DFT results

MnTaB₂ (Amm2, #38), (010) biaxial strain, ε = +1.5% by r2SCAN meta-GGA → density of states within about 0.2 eV of the Fermi energy 0.265 states/eV per atom, mean Fermi velocity ⟨vF⟩ 4.114 10⁵ m/s, spin polarisation in the vicinity of the Fermi level 20.33 %, largest on-site spin moment 2.429 μ_B
sodium yttrium oxide (NaYO₂) (R-3m, #166) by DFT (PBEsol) → atomic volume 14 Å^3/atom; vs measured: NaYO2 (C2/c): volume = 13.62 Å³/atom (diffraction)